GST-225 (Ge2Sb2Te5) (space group Cm), (20-1) face, top layer Te, then Sb
functional: r2SCAN+rVV10
workfunction: 4.79 eV
experiment: Ge2Sb2Te5 (metastable rock salt, Fm-3m): work function = 5.1 eV (film, (111) face, laser photoemission)